Simulation summary

LiNbO3-type ZnSnO₃
functional: r²SCANh
calculated bandgap: 3.00 eV
experiment: band gap = 3.4 eV

Sc5SiSe4 in I4/m
functional: r2SCAN
atomic volume: 20.5 Å³/atom

Zr3Rh3In in Cmcm
functional: isotropic Eliashberg theory in r²SCAN
T_c (isotropic Migdal–Eliashberg): 0.5 K

FeSi-type ZrSb
functional: Ziman's formula (on r²SCAN's electron-phonon coupling, with PBEsol's spin-orbit correction)
(1/ρ)(dρ/dT) of the phonon-limited resistivity at 300 K in r2SCAN with any SOC correction: 0.360 % per K

YBiO₃ in R3c
functional: HSE06 with spin-orbit coupling
offset of the smallest direct gap above the band gap from the HSE06 hybrid functional with spin-orbit interaction: 0.15 eV
valence-band-edge valley splitting calculated with HSE06: 13 meV
HSE06 Rashba fraction of the CBM spin texture: 66 %

PbPr2S4 in I-42d
functional: r²SCAN+rVV10
lattice thermal conductivity along the most conductive direction at 300 K (BTE, r2SCAN): 1.17 W/(m·K)

NiV2O6 in P-1
functional: r²SCAN+U, with HSE06's ε∞
maximum phonon frequency ω_max at Γ (with NAC): 1038 cm^-1
static birefringence: 1.075

rock-salt SrSe in Fm-3m
functional: strained cells' levels (r²SCAN, without spin-orbit coupling)
deformation potential constant for holes: 1.7 eV

Mg3ZnTe4 in P-43m
functional: G0W0 from r²SCAN
calculated direct–fundamental quasiparticle gap difference (G₀W₀, electron–hole interaction neglected): 0.00 eV

Hf₄C₃ in R3̄m
functional: HSE06, intrinsic part, bands filled at 300 K
spin Hall conductivity σ_SH from the HSE06 hybrid functional: -281 ħ/e S/cm
HSE06 intrinsic SHC for a spin current polarized along its flow direction: 24 ħ/e S/cm

Sr5Ti5O13 in P-1, (012) surface
functional: r2SCAN
surface formation energy: 1.05 J/m²

Ca3Au2Bi2 in Immm
functional: r²SCAN+rVV10
majority-minus-minority spin polarisation of the current: 0.00 %
rms Fermi velocity: 3.67 10⁵ m/s
minimum directional plasma frequency: 1.48 eV
resistivity × mean free path (ρλ): 40.6 10⁻¹⁶ Ω m²
resistivity–mean free path product along the most favorable axis: 29.4 10⁻¹⁶ Ω m²
resistivity–mean free path product along the least favorable axis: 68.2 10⁻¹⁶ Ω m²

Hf₂ZnC in Cmcm
functional: the bands' velocities (r²SCAN, with PBEsol's spin-orbit correction)
r²SCAN intraband plasma frequency with spin-orbit coupling correction, if any: 3.68 eV

Fe₃Co₂ in R3̄m
functional: r2SCAN
maximum local magnetic moment: 3.00 μB
magnetisation μ_0M: 2.47 T
absolute value of the spin polarization at E_F: 38 %
min(E_non-FM) − E_FM: 231 meV per magnetic atom
experiment: Fe3Co2 (Im-3m): saturation magnetisation = 2.45 T (film, electrodeposited with 3 g/L reducer additive, unannealed, under 0.8% boron, VSM)

Ba₃Zr₂S₇ in I4/mmm
functional: r2SCAN
atomic volume: 26.9 Å³/atom
experiment: volume = 26.55 Å³/atom (295 K, diffraction)

antifluorite Na₂S in Fm3̄m
functional: GW (G0W0 from r²SCAN)
calculated bandgap: 4.77 eV